Calculated properties

According to HSE, CuAcTeO₆ [P312] (+3.6% shear, axes [11-20] and [0001]) has a net moment of 0.2 μB per atom. At the PBEsol+SOC level, Ni₂MoMgC [P4/mmm] (constrained to the MgFeNi₂C lattice) shows a net moment of 0.2 μB per atom. According to AM05, Pt₄VMnTi₂ [Cmmm] (remark: doubtful) has a net moment of 0.3 μB per atom. At the GGA-PBEsol level, MnFe2Si [Fm-3m] (-1.5% uniaxial strain along [001]) shows a net moment of 0.8 μB per atom. Measurements on unstrained MnFe2Si (L21, Fm-3m) find a saturation moment per atom of 0.44 μB (spontaneous magnetisation at 4.2 or 5 K). According to sX-LDA, CuGeF6 [P-1] (-1.5% biaxial strain in the (001) plane, other dimensions held) has a net moment of 0.1 μB per atom. According to GGA-PBEsol, CoFe₄Zr [R3m] has a net moment of 1.6 μB per atom. According to HSE, Fe₂TaZr [P4/mmm] has a net moment of 0.8 μB per atom. According to HISS, PuCs₂Br₆ [P-3m1] has a net moment of 0.4 μB per atom. At the BEEF-vdW level, ZnFe₆Ge [P4/mmm] shows a net moment of 1.8 μB per atom. According to r²SCAN, MoMnIrSi [Imm2] (remark: doubtful) has a net moment of 0.5 μB per atom. According to rSCAN, AuNi₂ [I4/mmm] has a net moment of 0.4 μB per atom. According to SCAN+rVV10, CuSeO3 [P-1] (at 8 GPa) (remark: not the ground state) has a net moment of 0.2 μB per atom. In experiments on CuSeO3 (Pnma) at ambient pressure, the saturation moment per atom is 0.14 μB (powder, magnetometry). According to GGA-PBEsol, Fe3Si [Fm-3m] (-2.4% uniaxial strain along [001], other dimensions held) has a net moment of 1.1 μB per atom. As measured, unstrained Fe3Si (D0_3, Fm-3m) has a saturation moment per atom of 1.15 μB (polycrystal, 300 K, MPMS magnetometry). At the HSE level, Ni3Co [Pm-3m] (on the lattice of Ni3Sn) (remark: doubtful: the run may have ended in a false, metastable or unconverged electronic or spin state) shows a net moment of 1.2 μB per atom. When unstrained Ni3Co (Fm-3m) is measured, the saturation moment per atom is 0.9 μB (extrapolated to 0 K and infinite field, magnetic induction). According to r²SCAN+SOC, Al₃Fe₂Ca [P4/mmm] (+1.12% shear, axes [110] and [001]) has a net moment of 0.8 μB per atom. According to GGA-PBEsol, Pt₄VMnHf₂ [Cmmm] (remark: doubtful) has a net moment of 0.2 μB per atom. At the HSE level, PtCo₃N [Pm-3m] (biaxial ε∥ = +2%, (001) plane) shows a net moment of 1.2 μB per atom. At the AM05 level, Nb3CrRu4 [Im-3m] shows a net moment of 0.5 μB per atom. At the HSE level, K2FeGeTe4 [I-42m] (+0.5% uniaxial strain along [001]) shows a net moment of 0.5 μB per atom. At the r²SCAN level, Pd₂Co₃La [Cmmm] (-3% [010] uniaxial strain) shows a net moment of 0.8 μB per atom. At the r²SCAN level, MgPd3Co2 [P-3m1] shows a net moment of 0.7 μB per atom. According to PBEsol+U, VSr₃O₄ [P2/c] has a net moment of 0.0 μB per atom. According to BEEF-vdW, SnCo₂Ti [I4/mmm] has a net moment of 0.5 μB per atom. As measured, SnCo2Ti (L2_1 full Heusler, Fm-3m) has a saturation moment per atom of 0.4875 μB. According to r²SCAN, UAg₃O₄ [I4/mmm] has a net moment of 0.1 μB per atom.